Calculated properties

r2SCAN+rVV10 gives MnGeO4 (Pnma) an atomic volume of 9.5 Å3/atom.
r2SCAN gives Ba2Pd3PtTl2In2 (Pm) an atomic volume of 25.3 Å3/atom.
r2SCAN predicts that Ce4Tc7Ge6 (Im-3m) has an atomic volume of 17.8 Å3/atom.
HSE06+D3 predicts that MgAl2Se4 (R-3m) has an atomic volume of 22.9 Å3/atom.
HSEsol predicts that GdHg16Be3PSe19 (P1) has an atomic volume of 26.2 Å3/atom.
r2SCAN+rVV10 gives K29Li3Si32 (R-3) (ISPIN = 1) an atomic volume of 30.5 Å3/atom.
r2SCAN predicts that Ag8InAl6MoF32 (P-1) has an atomic volume of 12.4 Å3/atom.
PBEsol gives ZrWMo (Imma) an atomic volume of 18.0 Å3/atom.
r2SCAN predicts that Y6Mg22Zr (R3m) has an atomic volume of 25.0 Å3/atom.
r2SCANh gives KPb7Ti15TcO40 (Cm) an atomic volume of 13.8 Å3/atom.
r2SCAN predicts that Hf5Zr3As2N8Te2 (P3m1) has an atomic volume of 15.9 Å3/atom.
r2SCAN+rVV10 predicts that Sc2Ta2W3Re2 (I4mm) has an atomic volume of 16.8 Å3/atom.
r2SCAN gives SmPt4In (F-43m) an atomic volume of 18.5 Å3/atom.
r2SCAN+U predicts that CsCuWMo2O10 (P21/m) has an atomic volume of 14.8 Å3/atom.
HSE06 predicts that La2Zn2SbAsO2 (Pmma) has an atomic volume of 20.4 Å3/atom.
HSE06 gives Y2TeO6 (P42/mnm) an atomic volume of 13.5 Å3/atom. In experiments on Y2TeO6 (P212121), the volume is 13.08 Å³/atom (293 K, diffraction).
HSE06 gives Mg2Si2AsP3 (C2) an atomic volume of 21.4 Å3/atom.
r2SCAN gives RbSiTe2 (I-42m) an atomic volume of 48.5 Å3/atom.
r2SCAN gives Bi8Al2CrSi9O36 (P1) an atomic volume of 14.1 Å3/atom.
r2SCAN gives SrMgSi (Pnma) an atomic volume of 25.4 Å3/atom.
PBEsol gives LiZn7V7O24(SO4) (P1) an atomic volume of 12.0 Å3/atom.
r2SCAN gives Mg2TiSn2Se8 (P212121) an atomic volume of 25.5 Å3/atom.
r2SCAN gives BaCu2Si (P63/mmc) an atomic volume of 21.2 Å3/atom.
r2SCAN gives Mn5NiPd20I2 (P4mm) an atomic volume of 16.4 Å3/atom.
r2SCAN+rVV10 gives InGa2AlO6 (Pna21) an atomic volume of 10.6 Å3/atom.
r2SCAN predicts that Mn2FeOs2Ir (C2/m) has an atomic volume of 13.2 Å3/atom.
r2SCAN predicts that Hf18CuB35 (P-6m2) (ISPIN = 1) has an atomic volume of 10.1 Å3/atom.
r2SCAN predicts that Na2Zn3O2Se2 (C2/c) has an atomic volume of 18.0 Å3/atom.
r2SCAN predicts that Pd18P23S13 (P1) has an atomic volume of 18.2 Å3/atom.
r2SCAN predicts that niobium-germanium (Nb3Ge) (P4/mmm) has an atomic volume of 17.3 Å3/atom. Experimentally, Nb3Ge (Pm-3n) has a volume of 17.25 Å³/atom (diffraction).
r2SCAN gives NiCu2Sn3 (R-3c) an atomic volume of 17.9 Å3/atom.
r2SCAN+rVV10 gives PbHg32Be7Se40 (P-4) (ISPIN = 1) an atomic volume of 26.5 Å3/atom.